Calculated properties

When ScNiGa2 in Cmcm is calculated with DFT (r2SCAN), the energy of formation is -0.69 eV/atom. When GeS2 (P21/c) is measured, the formation enthalpy is -125 kJ/mol (at 298 K, by fluorine bomb calorimetry). We ran r²SCAN+rVV10 on tetragonal GeS2 in I-42d and found that its energy of formation is -0.40 eV/atom. We ran DFT (r2SCAN) on orthorhombic MgGeN2 in Pna21 and found that its energy of formation is -0.73 eV/atom. When RbTl2Bi in Fm-3m is calculated with r²SCAN+rVV10, the energy of formation is -0.23 eV/atom. When Mg5P8 in C2/m is calculated with DFT (r2SCAN), the energy of formation is -0.52 eV/atom. When L10 CoNi is calculated with DFT (r2SCAN), the energy of formation is -0.01 eV/atom. We ran DFT (r2SCAN) on Ti₄Ge₃Si in P2₁/m and found that its energy of formation is -0.66 eV/atom. We ran DFT (r2SCAN) on Fe₅CoAl₆ in Cmmm (no spin) and found that its energy of formation is -0.15 eV/atom. When AlTe in Fm3̄m is calculated with vdW-DF-cx, the energy of formation is -0.23 eV/atom. When CaCu3Rh4O12 in Im-3 is calculated with DFT (r2SCAN), the energy of formation is -1.13 eV/atom. When CuCdGaS₃ in Cm is calculated with HSE06+D3, the energy of formation is -0.70 eV/atom. We ran r²SCAN+rVV10 on K₂P₂S₆ in Immm and found that its energy of formation is -0.80 eV/atom.